Computed values

According to PBE, a 2D sheet of CdCl$_{6}$Ti (both in-plane lattice constants changed by +2.4%) has an E$_{vac}$ − E$_{VBM}$ of 7.96 eV.
According to LAK, a sheet of Bi5SbS9 (+2% biaxial strain in its plane) has an E$_{vac}$ − E$_{VBM}$ of 6.51 eV.
At the PBEsol level, lonsdaleite (C) in P63/mmc (remark: without LO-TO splitting) shows a highest Γ-point phonon frequency of 1312 cm-1. Measurements on C (diamond, Fd-3m) find a highest zone-centre phonon of 1332 cm⁻¹ (single crystal, T2g, Raman).
According to AM05, 2H-copper gallium oxide (ε$_{biax}$ = +1.6% in the (0001) plane) has a volume of 11.4 A^3/atom. In experiments on unstrained CuGaO2 (R-3m), the volume is 11.32 Å³/atom (diffraction).